Within LDA, FePtF6 (space group P-31c) (spins alternating (0001) planes) is found to have an average DOS within approximately ±0.4 eV of the Fermi level of 0.673 states/eV per atom and a max. atomic spin moment m_s of 3.702 Bohr magnetons.
Within r²SCAN+D3(BJ), C26H8Cl2F14N2O4 (space group P-1) is found to have a mass per unit volume of 1.989 g/cc, a mean nearest-neighbor separation of 1.282 angstrom, an a-axis length of 5.281 angstrom and an average Cl-site bond length (first coordination sphere) of 1.729 angstrom.
ordered Sn0.5Si0.5O2 (space group Cmmm, orthorhombic) was studied in MACE-MPA-0 (machine-learned potential), where its enthalpy of formation equals -2.18 eV atom⁻¹.
Within r²SCAN+rVV10, GeSn2S3Se3 (space group R3) (remark: doubtful) is found to have a harmonic average of the effective mass of holes over crystal directions of 0.593 mₑ.
Ga2GeTe (space group Pmn21) was studied in r2SCAN, where its ΔE relative to the I-42d configuration equals 41.08 meV atom⁻¹.
NpRh2Ge2 (space group I4/mmm) (+3% uniaxial strain along [001]) was studied in r2SCAN, where its V/N equals 18.2 Å3/atom.
Cs3SF (space group Pm-3m, cubic) was studied in HSE06, where its V/N equals 36.6 Å3/atom.
Within PBEsol, CoPtNi3Al5 (space group I4/mmm) is found to have a magnetization M of 0.01 μB/atom.
ZrTi3Co2Pb2 (space group Pm, monoclinic) was studied in r2SCAN (remark: doubtful: two programs disagree under PBEsol), where its imaginary refractive index (589 nm) equals 3.054.
C7H4Cl2O (space group P21) (+3% biaxial strain in the (001) plane, other dimensions held) was studied in rVV10 (remark: doubtful), where its harmonic average of the effective mass of holes over crystal directions equals 2.954 mₑ.
PtCoGa (space group C2/m, monoclinic) was studied in PBEsol, where its bulk modulus B_0 equals 206 GPa.
Within HLE17, PuPt (space group Cmcm, orthorhombic) is found to have a computed E_g of 0.00 eV.
Within rev-vdW-DF2, InAlSe3 (space group Cmc2_1, orthorhombic) (biaxially strained by -1.5% in the (010) plane) is found to have an energy difference ΔE with respect to the unstrained lattice of 3.875 meV atom⁻¹ and an average in-plane normal stress (+ tensile, − compressive) of -1.589 GPa.
CoPtPd2Si5 (space group P3m1, trigonal) (-1.5% [0001] uniaxial strain) was studied in r2SCAN, where its ⟨ε_⊥⟩ equals 0.578 %.
Within rev-vdW-DF2, MoReS4 (space group P2_1/m, monoclinic) is found to have an average DOS within approximately ±0.4 eV of the Fermi level of 0.302 states/eV per atom.
Pt3Cu2 (space group R-3m, rhombohedral) (at 20 GPa) was studied in HISS, where its average DOS within approximately ±0.2 eV of the Fermi level equals 0.414 states/eV per atom.
FePt5 (space group C2/m, monoclinic) was studied in PET-OMat-S (machine-learned potential) (remark: without LO-TO splitting), where its highest phonon wavenumber at q = 0 (without LO–TO splitting) equals 204 cm^-1.
Within PBEsol, Fe3Co2Al3 (space group R3m, rhombohedral) (at 6 GPa) is found to have a magnetization M of 0.41 μB/atom.
Within r2SCAN, La2Ir5PtCd (space group Cm, monoclinic) (at 10 GPa) is found to have a V/N of 18.4 Å3/atom.
ZnIn3AsSe4 (space group P1, triclinic) (P1-type order, 44% pairs of dissimilar atoms) was studied in HSE06, where its computed E_g equals 1.66 eV.
Within PBEsol, X2-yttrium oxyorthosilicate (biaxially strained by +1% in the (001) plane) is found to have an energy difference ΔE with respect to the unstrained lattice of 1.567 meV atom⁻¹ and an average in-plane normal stress (+ tensile, − compressive) of 2.158 GPa.
Within TASK, InS (space group Pnnm) is found to have a computed min. direct gap of 2.764 eV. Experiment gives it a smallest direct gap of 2.44 eV (single crystal, 300 K, optical measurements).
Lu2Se3 (lutetium sesquiselenide) (space group R-3m, rhombohedral) (in the unit cell of Lu2S3) was studied in r²SCAN+D3(BJ), where its m_e* equals 0.34 mₑ.
CoPd3Ni4 (space group P4/mmm, tetragonal) was studied in MS-PBEl, where its magnetization M equals 0.77 μB/atom.